When ZrTi3N2 [Imma] is calculated with PBEsol, the volume is 13.0 Å³ per atom.
We ran HSE06 on sodium tetrafluorobromate [I-4, no. 82] and found that its computed direct band gap is 5.308 eV.
When CaFe2S4 [I4/m] is calculated with TASK, the net magnetic moment μ is 0.00 μB per atom.
We ran optB88-vdW on LaAu2ZnGa [F222] (remark: doubtful: it relaxed to a cell whose proportions differ from the given one's by over 8%) and found that its electronic DOS in a window of about ±0.4 eV centered on the Fermi energy is 0.607 states/eV per atom.
When ordered Mg₀.₅Zn₀.₅Se [Pmc2₁, no. 26] is calculated with r2SCAN+D3(BJ)-ATM, the harmonic average of the effective mass of holes over crystal directions is 0.458 m_e.
We ran PET-OMAD-S (machine-learned potential) on silicon carbide [P3m1, no. 156] (+3% uniaxial deformation along [11-20]) (remark: without LO-TO splitting) and found that its highest-frequency Γ mode without LO–TO splitting is 900 cm-1. In experiments on unstrained SiC (3-layer polytype, F-43m), the highest zone-centre phonon is 795 cm⁻¹ (Raman).
We ran HSE06 on Hf2SnSiO8 [Cmm2] and found that its a-axis length is 6.540 Å, its length of lattice vector b is 6.579 Å, its length of lattice vector c is 6.157 Å, its mass density is 7.920 g/cc and its mean NN distance is 1.909 Å.
We ran PBEsol on LuPd₄In [F-43m, no. 216] and found that its electronic DOS in a window of about ±0.2 eV centered on the Fermi energy is 0.545 states/eV per atom, its Voigt–Reuss–Hill shear modulus is 48.16 GPa, its Young's modulus E in the Hill approximation is 130.4 GPa, its elastic stiffness coefficient c11 is 194.8 GPa, its elastic stiffness coefficient c12 is 125.8 GPa and its elastic stiffness coefficient c44 is 60.27 GPa.
We ran PET-OMAD-S (machine-learned potential) on ε1-Cu3Ge [Pmmn] (+2% biaxial strain in the (010) plane) and found that its E(ε) − E(0) is 4.944 meV atom⁻¹ and its average in-plane normal stress (+ tensile, − compressive) is 3.210 GPa.
When YPSe4 [P-1] is calculated with HSEsol, the computed bandgap energy is 2.10 eV.
We ran r2SCAN+rVV10 on RbNiH [Cmcm] and found that its spin polarization near the Fermi level is -37.88 % and its largest local spin magnetic moment μ_spin is 0.299 μB.
When GeSSe [P3m1, no. 156] (at the lattice parameters of HfSSe) is calculated with rVV10, the lowest Γ-point phonon frequency excluding acoustic modes (imaginary reported as negative) is 14.91 cm-1.
When ordered CdS₀.₆Te₀.₄ [C2, no. 5] is calculated with PBEsol, the harmonic average of the effective mass of holes over crystal directions is 0.207 m_e, the Voigt–Reuss–Hill shear modulus is 15.98 GPa, the Young's modulus E in the Hill approximation is 43.47 GPa, the highest Gamma-point phonon wavenumber of the calculated cell is 277.5 cm-1, the isotropic Poisson ratio (VRH) is 0.360 and the polycrystalline P-wave velocity is 3.682 km/s.
When In₂Ga₃P₄Sb [R3m, no. 160] (+1.6% isotropic strain within the (0001) plane) is calculated with SOGGA, the lowest Γ-point phonon frequency excluding acoustic modes (imaginary reported as negative) is 36.27 cm-1.
We ran HSEsol+SOC on PbAl₂SnO₆ [Amm2, no. 38] and found that its computed bandgap energy is 2.63 eV.
We ran r2SCAN on ordered Mg₀.₅Zn₀.₅Te [Pmc2₁, no. 26] (under biaxial strain of +2.4% in the (100) plane, other dimensions fixed) and found that its mean NN distance is 2.728 Å, its minimum first-shell distance around Mg is 2.817 Å and its maximum first-shell Mg–neighbour separation r_max is 2.860 Å.